compound & space group & case & theory & remark & result & experimental value \\
\hline
Ta5Co11 & P4mm & - & GGA-PBEsol & - & density of states within about 0.4 eV of the Fermi energy 1.082 states/eV per atom; degree of spin polarisation around E_F -15.62 %; maximum atom-resolved spin moment 0.829 μB & - \\
Cu2SnS3 & Cc & +2% biaxial strain parallel to (001), zero out-of-plane strain & DFT-LDA & - & calculated electronic band gap 0.00 eV & - \\
LuTi5 & P6/mmm & - & GGA-PBEsol & - & density of states within about 0.2 eV of the Fermi energy 1.753 states/eV per atom & - \\
ReSTe & P3m1 & - & PBE+D3(BJ) & - & volume per atom 20.1 Å³ per atom & ReSTe (F-43m): volume = 21.11 Å³/atom (296 K, diffraction) \\
Lu2Ru3Si5 & Ibam & - & GGA-PBE & - & lowest optical phonon frequency at Γ (imaginary shown as negative) -65.12 cm^-1 & - \\
Zn2Sb2O5 & P-3m1 & - & rev-vdW-DF2 & - & calculated density 6.335 g/cm^3; average nearest-neighbor distance 2.202 Å; cell length a 3.318 Å; unit-cell parameter c 12.49 Å; average of the 6 shortest interatomic distances from the Zn site 2.225 Å & - \\
HfZr5N6 & C2/m & -0.75% biaxial strain in the (010) plane & PET-OMAD-S (machine-learned potential) & - & volume per atom 11.6 Å³ per atom & - \\
PtPdSi2 & Pmc21 & uniaxially strained by +0.75% along [010] & MACE-MPA-0 (machine-learned potential) & - & strain energy 0.408 meV atom⁻¹; uniaxial stress (+ tensile, − compressive) 1.159 GPa & - \\
InGa2AlSe4 & P3m1 & +2% biaxial strain in the (0001) plane & PBE+D3(BJ) & - & volume per atom 26.4 Å³ per atom & - \\
In2Hf2O7 & C2/m & - & SevenNet-l3i5 (machine-learned potential) & without LO-TO splitting & highest Γ-point phonon frequency 876 cm^-1 & - \\
AuAlSSe & Pmm2 & - & DFT-LDA & doubtful: it includes the strain energy of another functional's geometry & formation energy -0.34 eV per atom & - \\
ZrSnTe4 & P-3m1 & - & r2SCAN+rVV10 & - & volume per atom 32.0 Å³ per atom & - \\